First-principles data

According to LDA, NbReS3Se (P3m1) has a N(E) within ~0.2 eV of E<sub>F</sub> of 0.723 states/eV per atom.

According to PET-OMat-S (machine-learned potential), BrClS<sub>2</sub>Sn<sub>3</sub> (Cm) (fixed Pb<sub>3</sub>S<sub>2</sub>BrCl cell) has a lowest q = 0 optical phonon frequency ν<sub>opt</sub> (minus sign if imaginary) of 26.84 cm^-1.

According to r2SCAN+D3(BJ), AlPd3 (Pm-3m) has a N(E) within ~0.2 eV of E<sub>F</sub> of 0.722 states/eV per atom and an average electron speed at the Fermi level of 3.822 10⁵ m/s.

At the r²SCAN level, MgMnSn (P4/nmm) shows a N(E) within ~0.2 eV of E<sub>F</sub> of 0.445 states/eV per atom, an electron spin polarization in an energy window around E<sub>F</sub> of -29.04 % and a highest spin moment of any atom of 4.085 μ_B.

According to HSE06, GeSi5C2 (Amm2) has a lowest q = 0 optical phonon frequency ν<sub>opt</sub> (minus sign if imaginary) of 89.76 cm^-1.

According to r2SCAN+rVV10, TaIrCoAl (R3m) has a formation energy per atom of -0.7 eV per atom.

At the r²SCAN level, beta-MnNi (ε = +4.5% along [111], all other strain components zero) (remark: without LO-TO splitting) shows a highest-frequency Γ mode without LO–TO splitting of 255 cm^-1.

At the HSE12s level, SbSc<sub>3</sub>Se<sub>2</sub> (Immm) (under an applied pressure of 0.5 GPa) shows a N(E) within ~0.2 eV of E<sub>F</sub> of 0.425 states/eV per atom.

At the GGA-PBEsol level, Ag<sub>2</sub>Al (C2/c) (fixed Ag<sub>2</sub>In cell) shows a bulk resistivity at room temperature of 12 uOhm cm. In the lab, unstrained Ag2Al (P63/mmc) shows a resistivity of 29.7 μΩ cm (298 K).

At the r2SCAN+D3(BJ)+SOC level, GaO<sub>6</sub>Y<sub>3</sub> (Cmc2<sub>1</sub>) (under an applied pressure of 8 GPa) shows a volume per atom of 13 Å³/atom.

According to r²SCAN, cotunnite-type calcium chloride (Pnma) has a maximum zone-centre phonon frequency ω<sub>max</sub> of the modelled cell of 254.4 cm^-1.

According to TM, Pb<sub>2</sub>SSe<sub>2</sub>Zn (P-3m1) has a formation energy per atom of -0.5 eV per atom.

At the GGA-PBEsol level, ordered Hg<sub>0.4</sub>Zn<sub>0.6</sub>S (R3m) shows an effective mass of electrons of 0.09 m_e.

According to r²SCAN, HfPdGeSi (Pmn21) (on the lattice of TiPdGeSi) (remark: without LO-TO splitting) has a highest-frequency Γ mode without LO–TO splitting of 395 cm^-1.

At the r²SCAN level, AsPSe<sub>4</sub>Y<sub>6</sub> (C2/m) shows a mass per unit volume of 5.530 g/cc, an average nearest-neighbor distance of 2.836 Å, an a-axis lattice constant of 21.20 Å, a unit-cell parameter b of 4.067 Å, a cell parameter along the c axis of 7.054 Å and a conventional-cell β of 109.4 degrees.

At the BEEF-vdW level, SrO2 (C2/c) shows a formation energy per atom of -2.0 eV per atom. When SrO2 (I4/mmm) is measured, the formation enthalpy is -633.6 kJ/mol (298 K, Kubaschewski thermochemical tables).